Calculated properties

We ran r2SCAN+rVV10 on In₃La (Pm3̄m, cubic) and found that its speed of sound for longitudinal waves is 3.64 km s⁻¹, its transverse acoustic velocity is 2.04 km s⁻¹ and its θD is 227 K. In experiments on it, the Debye temperature is 194 K (calorimetric, specific heat at 1.5-4.2 K). When manganese metagermanate (Pbca, orthorhombic) is calculated with BLYP, the speed of sound for longitudinal waves is 4.42 km s⁻¹, the transverse acoustic velocity is 2.64 km s⁻¹ and the θD is 366 K. Measurements on it find a Debye temperature of 230 K (orthopyroxene (enstatite type), calorimetric, from heat capacity between 15.6 and 29 K). Measurements on MnGeO3 (ilmenite structure, R-3) find a longitudinal speed of sound of 6.96 km/s (polycrystal) and a transverse speed of sound of 3.61 km/s (polycrystal). When NiLuSi₃ (Cmmm, orthorhombic) is calculated with BEEF-vdW, the speed of sound for longitudinal waves is 5.93 km s⁻¹, the transverse acoustic velocity is 3.52 km s⁻¹ and the θD is 461 K. We ran SCAN on D88 Zr₅Si₃ and found that its speed of sound for longitudinal waves is 6.57 km s⁻¹, its transverse acoustic velocity is 3.90 km s⁻¹ and its θD is 479 K. Experimentally, it has a Debye temperature of 434 K (calorimetric, low-temperature specific heat). We ran vdW-DF-cx on V (Im-3m) and found that its speed of sound for longitudinal waves is 6.01 km s⁻¹, its transverse acoustic velocity is 2.19 km s⁻¹ and its θD is 303 K. When it is measured, the longitudinal speed of sound is 6000 m/s (bcc), the transverse speed of sound is 2.78 km/s (polycrystal, 293 K) and the Debye temperature is 399 K (calorimetric, limit T to 0 K). We ran PBEsol on chalcopyrite copper iron sulfide and found that its speed of sound for longitudinal waves is 4.92 km s⁻¹, its transverse acoustic velocity is 2.15 km s⁻¹ and its θD is 280 K. As measured, it has a longitudinal speed of sound of 4.72 km/s (tetragonal chalcopyrite, ceramic, 300 K, ultrasonic 5 MHz transducer), a transverse speed of sound of 2.536 km/s (tetragonal chalcopyrite, ceramic, 300 K, ultrasonic 5 MHz transducer) and a Debye temperature of 319 K (tetragonal chalcopyrite, ceramic, 300 K, from elastic constants, derived from ultrasonic sound velocities). When pyrite FeS2 (Pa-3) is calculated with PBE, the speed of sound for longitudinal waves is 8.19 km s⁻¹, the transverse acoustic velocity is 5.20 km s⁻¹ and the θD is 717 K. In experiments on it, the longitudinal speed of sound is 8.1 km/s (pyrite), the transverse speed of sound is 5.18 km/s (pyrite, isotropic polycrystalline average) and the Debye temperature is 637 K. When hcp scandium is calculated with r2SCAN, the speed of sound for longitudinal waves is 5.97 km s⁻¹, the transverse acoustic velocity is 3.52 km s⁻¹ and the θD is 397 K. In the lab, it shows a longitudinal speed of sound of 5.57 km/s (polycrystal, transducer transit time), a transverse speed of sound of 3.07 km/s (polycrystal, transducer transit time) and a Debye temperature of 360 K (hcp). We ran vdW-DF2 on Laves phase Bi₂Cs (Fd3̄m, cubic) and found that its speed of sound for longitudinal waves is 2.20 km s⁻¹, its transverse acoustic velocity is 1.05 km s⁻¹ and its θD is 99.6 K. In the lab, it shows a Debye temperature of 123 K (single crystal, calorimetric, low-temperature specific heat). When MgCu2-type Zn₂Zr is calculated with LAK, the speed of sound for longitudinal waves is 5.30 km s⁻¹, the transverse acoustic velocity is 3.17 km s⁻¹ and the θD is 403 K. When it is measured, the Debye temperature is 340 K (single crystal, calorimetric, T^3 term of the specific heat below 7 K). We ran r2SCAN+D4 on yttrium nickel borocarbide (I4/mmm, tetragonal) and found that its speed of sound for longitudinal waves is 7.05 km s⁻¹, its transverse acoustic velocity is 3.66 km s⁻¹ and its θD is 549 K. Experimentally, it has a Debye temperature of 525 K (300 K, from elastic constants, RVS). We ran PBE+D3 on lithium aluminum oxide (P4₁2₁2, tetragonal) and found that its speed of sound for longitudinal waves is 7.93 km s⁻¹, its transverse acoustic velocity is 4.37 km s⁻¹ and its θD is 661 K. When LiAlO2 (phase not stated) is measured, the Debye temperature is 676 K (calorimetric, low-temperature heat capacity). When MgCu2-type V₂Zr is calculated with vdW-DF3-opt2, the speed of sound for longitudinal waves is 4.99 km s⁻¹, the transverse acoustic velocity is 1.38 km s⁻¹ and the θD is 184 K. When it is measured, the Debye temperature is 219 K (Laves phase, calorimetric). When Heusler LiPd2Ge (Fm-3m) is calculated with vdW-DF3-opt2, the speed of sound for longitudinal waves is 4.41 km s⁻¹, the transverse acoustic velocity is 1.85 km s⁻¹ and the θD is 241 K. In experiments on it, the Debye temperature is 244 K (from the heat capacity's T³ term, on a polycrystal). We ran BEEF-vdW on alpha-bismuth(III) telluride and found that its speed of sound for longitudinal waves is 1.87 km s⁻¹, its transverse acoustic velocity is 1.17 km s⁻¹ and its θD is 101 K. Measurements on Bi2Te3 (R-3m) find a longitudinal speed of sound of 2600 m/s (bulk reference value), a transverse speed of sound of 1.55 km/s (polycrystal, 300 K, resonant ultrasound) and a Debye temperature of 165 K (from elastic constants, ultrasound). We ran SCAN on cubic vanadium monoxide and found that its speed of sound for longitudinal waves is 7.51 km s⁻¹, its transverse acoustic velocity is 4.11 km s⁻¹ and its θD is 609 K. In experiments on it, the Debye temperature is 614 K. When AlB2-type manganese diboride (P6/mmm, hexagonal) is calculated with r2SCAN+D4, the speed of sound for longitudinal waves is 8.90 km s⁻¹, the transverse acoustic velocity is 5.62 km s⁻¹ and the θD is 917 K. In the lab, it shows a Debye temperature of 630 K (calorimetric, low temperature, acoustic modes only convention, low-temperature heat capacity). When B4C (Cm) is calculated with SCAN, the speed of sound for longitudinal waves is 14.5 km s⁻¹, the transverse acoustic velocity is 9.19 km s⁻¹ and the θD is 1555 K. When B4C (R-3m) is measured, the longitudinal speed of sound is 13.7 km/s (ceramic), the transverse speed of sound is 8.74 km/s (ceramic, 298 K, hot-pressed, 97% purity, about 99% dense, unstressed, ultrasonic pulse-echo) and the Debye temperature is 1480 K (polycrystal, from elastic constants, ultrasonic pulse-echo overlap). When bcc niobium metal is calculated with AM05, the speed of sound for longitudinal waves is 5.04 km s⁻¹, the transverse acoustic velocity is 1.88 km s⁻¹ and the θD is 238 K. Experiment gives it a longitudinal speed of sound of 5100 m/s (bcc, 293 K), a transverse speed of sound of 2.1 km/s (polycrystal, 293 K) and a Debye temperature of 275 K (bcc, calorimetric, approximate). When pyrochlore neodymium zirconate is calculated with SCAN, the speed of sound for longitudinal waves is 7.02 km s⁻¹, the transverse acoustic velocity is 3.89 km s⁻¹ and the θD is 536 K. Experimentally, it has a Debye temperature of 514 K (pyrochlore, powder, calorimetric, heat capacity). When yttrium hexaboride (Pm3̄m, cubic) is calculated with revPBE+D3, the speed of sound for longitudinal waves is 8.67 km s⁻¹, the transverse acoustic velocity is 4.60 km s⁻¹ and the θD is 646 K. In the lab, it shows a Debye temperature of 922 K. When B1 hafnium mononitride is calculated with rev-vdW-DF2, the speed of sound for longitudinal waves is 5.99 km s⁻¹, the transverse acoustic velocity is 3.40 km s⁻¹ and the θD is 490 K. Experiment gives it a Debye temperature of 421 K (B1, calorimetric, computed per mole of metal atoms only, low-temperature specific heat). We ran revTPSS on AlNb₂C MAX phase and found that its speed of sound for longitudinal waves is 7.34 km s⁻¹, its transverse acoustic velocity is 4.34 km s⁻¹ and its θD is 587 K. Experiment gives it a longitudinal speed of sound of 7165 m/s (211 MAX phase), a transverse speed of sound of 4.306 km/s (polycrystal, ultrasonic speeds of sound) and a Debye temperature of 577 K (211 MAX phase, from elastic constants). We ran vdW-DF-cx on AlB2-type chromium diboride (P6/mmm, hexagonal) and found that its speed of sound for longitudinal waves is 9.88 km s⁻¹, its transverse acoustic velocity is 6.01 km s⁻¹ and its θD is 1001 K. As measured, it has a Debye temperature of 690 K (calorimetric, corrected for antiferromagnetic magnon contribution, low-temperature heat capacity). We ran vdW-DF-cx on KF (Fm-3m) and found that its speed of sound for longitudinal waves is 4.58 km s⁻¹, its transverse acoustic velocity is 2.62 km s⁻¹ and its θD is 319 K. As measured, it has a longitudinal speed of sound of 4.63 km/s (rock salt, 300 K, Hill average of single-crystal constants, ultrasonic pulse), a transverse speed of sound of 2.609 km/s (rock salt, 298 K, Hill average of single-crystal constants, ultrasonic pulse) and a Debye temperature of 336 K (measured at about half the Debye temperature). When molybdenum antimonide (Im3̄m, cubic) is calculated with r2SCAN+D3, the speed of sound for longitudinal waves is 4.80 km s⁻¹, the transverse acoustic velocity is 2.59 km s⁻¹ and the θD is 307 K. Experimentally, Mo3Sb7 (Im-3m) has a Debye temperature of 283 K (polycrystal, calorimetric, relaxation calorimetry). When LuNi2B2C (I4/mmm) is calculated with RPBE, the speed of sound for longitudinal waves is 5.74 km s⁻¹, the transverse acoustic velocity is 2.94 km s⁻¹ and the θD is 438 K. Experiment gives it a Debye temperature of 360 K (calorimetric, specific heat). We ran r2SCAN+D3 on A15 IrNb₃ and found that its speed of sound for longitudinal waves is 5.82 km s⁻¹, its transverse acoustic velocity is 3.14 km s⁻¹ and its θD is 403 K. As measured, it has a Debye temperature of 377 K (A15). When LaV2Al20 (Fd-3m) is calculated with revTPSS, the speed of sound for longitudinal waves is 7.37 km s⁻¹, the transverse acoustic velocity is 4.41 km s⁻¹ and the θD is 570 K. Experiment gives it a Debye temperature of 525 K (CeCr2Al20-type cubic, ceramic, calorimetric, heat capacity). We ran revPBE+D3 on Ti₂Na₂Sb₂O (I4/mmm, tetragonal) and found that its speed of sound for longitudinal waves is 4.55 km s⁻¹, its transverse acoustic velocity is 2.40 km s⁻¹ and its θD is 291 K. When it is measured, the Debye temperature is 209 K (calorimetric, low-temperature heat capacity fit). We ran vdW-DF3-opt2 on cadmium silicon phosphide chalcopyrite and found that its speed of sound for longitudinal waves is 5.76 km s⁻¹, its transverse acoustic velocity is 3.14 km s⁻¹ and its θD is 373 K. As measured, it has a Debye temperature of 282 K (chalcopyrite). We ran PBE on c-boron phosphide and found that its speed of sound for longitudinal waves is 11.3 km s⁻¹, its transverse acoustic velocity is 7.41 km s⁻¹ and its θD is 1059 K. Measurements on it find a Debye temperature of 985 K.